{"compound": "cinnabar (mercury(II) sulfide)", "system": "Sb incorporated on the S sublattice, sublattice concentration 1/12", "method": "SevenNet-0 (machine-learned potential)", "ΔE_sub [eV]": 0.4}
{"compound": "Zr2Ni", "space_group": "I4/mcm, no. 140", "system": "(1 0 1) surface, film 4.0 angstroms in thickness", "method": "r²SCAN", "electron work function [eV]": 3.6}
{"compound": "LaPd2Ge2", "space_group": "I4/mmm", "method": "PET-OMat-S (machine-learned potential)", "average volume per atom [A^3/atom]": 20}
{"compound": "TiNbO4", "space_group": "Cmmm, no. 65", "system": "(0 1 0) surface, film 13.6 angstroms in thickness", "method": "WC", "electronic DOS in a window of about ±0.2 eV centered on the Fermi energy [states/eV per atom]": 0.581}
{"compound": "Cd4Hg2SeS5", "space_group": "P3m1, no. 156", "method": "PBEsol", "C44 [GPa]": 14.22, "maximum zone-centre vibrational frequency of the computational cell [cm-1]": 290.3, "energy of mixing ΔE_mix (reference states: Cd2HgS3 and Cd2HgSe3, both in space group P3m1) [meV/atom]": 8.048, "Poisson's ratio (Voigt–Reuss–Hill average)": 0.372, "longitudinal sound velocity v_l (polycrystalline) [km s⁻¹]": 3.708, "polycrystalline shear wave velocity [km s⁻¹]": 1.676}
{"compound": "rock-salt PbTe", "space_group": "Fm-3m", "system": "(001) surface, 9.7 Å film", "method": "PET-OMAD-S (machine-learned potential)", "surface energy σ [J/m^2]": 0.2}
{"compound": "Fe3CoPtNi", "space_group": "P3m1, no. 156", "method": "EAM (force field)", "G_VRH [GPa]": 75.20, "Hill-averaged Young's modulus [GPa]": 201.5, "C11 [GPa]": 353.4, "C12 [GPa]": 157.0, "C13 [GPa]": 126.6, "C33 [GPa]": 358.1}
{"compound": "TiMoSi2", "space_group": "P2_1/m, no. 11", "system": "(0 1 0) surface, film 7.9 angstroms in thickness", "method": "LDA", "electron work function [eV]": 4.8}
{"compound": "Mn3Ir", "space_group": "P6_3/mmc, no. 194", "system": "(0001) surface, film 8.0 angstroms in thickness", "method": "PBE", "remark": "doubtful", "electron work function [eV]": 4.8}
{"compound": "VSnH", "space_group": "P-6m2", "system": "(11-20) surface, 4.9 Å film", "method": "PBEsol", "calculated E_g [eV]": 0.0}
{"compound": "monoclinic chromic chloride", "system": "nanosheet, thickness of 2 layers", "method": "vdW-DF", "largest single-site spin moment (m_max) [μB]": 3.016}
{"compound": "Y2Ni2BiSb", "space_group": "R3m", "system": "(11-20) surface, 6.8 Å film", "method": "PET-OMat-S (machine-learned potential)", "surface energy σ [J/m^2]": 1.1}
{"compound": "cubic boron monoarsenide", "experiment": "bulk modulus = 148 GPa (zinc blende)", "method": "PBE", "bulk modulus B [GPa]": 132}
{"compound": "iridium(IV) oxide", "space_group": "P4_2/mnm, no. 136", "method": "PBEsol", "electronic DOS in a window of about ±0.4 eV centered on the Fermi energy [states/eV per atom]": 0.479}
{"compound": "HfSnMoS6", "system": "nanosheet", "method": "PBE", "ionization potential (IP) [eV]": 5.7}
{"compound": "TaWTe4", "space_group": "P-6m2, no. 187", "system": "Sb incorporated on the W sublattice, sublattice concentration 1/4", "method": "LDA", "remark": "doubtful", "electronic DOS in a window of about ±0.4 eV centered on the Fermi energy [states/eV per atom]": 0.633}
{"compound": "TlGaSeTe", "space_group": "P-3m1", "system": "sheet, 1 layer", "method": "PBE+D3", "calculated E_g [eV]": 0.0}
{"compound": "Hf2RuNi", "space_group": "P4/mmm, no. 123", "method": "PBEsol", "average volume per atom [A^3/atom]": 16}
{"compound": "alpha-lithium aluminium oxide", "space_group": "R-3m, no. 166", "system": "(11-20) surface, film 9.8 angstroms in thickness", "method": "PBE", "ionization potential (IP) [eV]": 5.8}
{"compound": "ordered LiTa0.5Nb0.5O3", "space_group": "R3, no. 146", "method": "mBJ", "calculated width of the largest electronic gap close to E_F [eV]": 4.349, "calculated E_LUMO − E_HOMO [eV]": 4.349}
{"compound": "Li6AsPO8", "space_group": "Pm, no. 6", "method": "PBE+D3(BJ)", "calculated E_g [eV]": 4.4}
{"compound": "beta-Sn-type indium monoantimonide", "system": "(1 0 0) surface, film 17.4 angstroms in thickness", "method": "LDA", "electronic DOS in a window of about ±0.2 eV centered on the Fermi energy [states/eV per atom]": 0.416}
{"compound": "trirutile magnesium antimonate", "system": "Cl incorporated on the O sublattice (site 1 of 2), sublattice concentration 1/24", "method": "r²SCAN", "unit cell dimension a [angstrom]": 4.749, "c lattice constant [angstrom]": 9.414, "mean distance between the dopant and its 3 nearest neighbours [angstrom]": 2.378, "change in cell volume per atom [%]": 5.125}
{"compound": "Mg3Au", "space_group": "P6_3/mmc, no. 194", "system": "(0001) surface, film 17.2 angstroms in thickness", "method": "PET-OMAD-S (machine-learned potential)", "surface energy σ [J/m^2]": 0.9}